Calculated properties

formula	space group	case	functional	remark	result	expt.
trigonal Mg2VI6	P-31m, no. 162	-	DSH	-	calculated bandgap 5.43 eV	-
trigonal RbScHgBr6	P312, no. 149	-	MACE-MPA-0 (machine-learned potential)	-	ΔE_f -1.48 eV atom⁻¹	-
tetragonal NiZn3	I4/mmm, no. 139	-	r2SCAN	-	cell volume per atom 12.6 Å³/atom	-
tetragonal Li2MgPbSe4	I-4, no. 82	-	SevenNet-l3i5 (machine-learned potential)	-	cell volume per atom 27.6 Å³/atom	-
cubic Zr6GaSi	Pm-3, no. 200	with the lattice vectors of Nb6GaSi	PBEsol	-	calculated bandgap 0.00 eV	-
orthorhombic Co3Ga2B2	Cmmm, no. 65	-	PET-OMat-S (machine-learned potential)	-	cell volume per atom 10.1 Å³/atom	-
C40 VSi2	-	ε_[11-20] = +1.2%, uniaxial	CHGNet 0.3.0 (machine-learned potential)	-	min. optical phonon freq. at Γ (imag. as negative) 79.97 1/cm	-
Cs2HSeI	P21/m	-	HSE06	-	calculated bandgap 4.06 eV	-
cubic TiFe4Au	F-43m, no. 216	-	r2SCAN	doubtful	cell volume per atom 13.4 Å³/atom	-
BaSrLaRuO6	R3	-	PBEsol	not the ground state	net spin moment 0.30 μB per atom	-
monoclinic Mg4NbPN6	Cm, no. 8	-	PBEsol	doubtful	conduction-band effective mass 0.93 m_e	-
coesite (SiO2)	-	biaxial ε_∥ = +0.5%, (010) plane	PBEsol	-	cell volume per atom 11.7 Å³/atom	unstrained SiO2 (C2/c): volume = 11.39 Å³/atom (diffraction)
trigonal KRb3SeSO6	P3m1, no. 156	-	r²SCAN+D3(BJ)	-	static k value 6.0	-
rhombohedral BaPdInGa	R3m, no. 160	-	r2SCAN	-	cell volume per atom 27.0 Å³/atom	-
orthorhombic MgNiO2	Pmmm, no. 47	uniaxial ε_[001] = -4.5%, ε_⊥ = 0	DD-RSH-CAM	-	largest on-site spin moment 1.796 μB	-
InAl5As6	R3	-	PBEsol	-	cell volume per atom 23.7 Å³/atom	-